{"compound": "Bi2SbTe3", "space_group": "P3m1", "method": "LDA", "remark": "doubtful: the gap is so narrow that the bands may be crossed or inverted", "calculated smallest direct gap [eV]": 0.088}
{"compound": "BaSrTi2O6", "space_group": "P4mm", "method": "revTPSS", "calculated smallest direct gap [eV]": 2.452, "measured": "BaSrTi2O6 (alloy, Pm-3m): smallest direct gap = 3.96 eV (film, optical transmittance)"}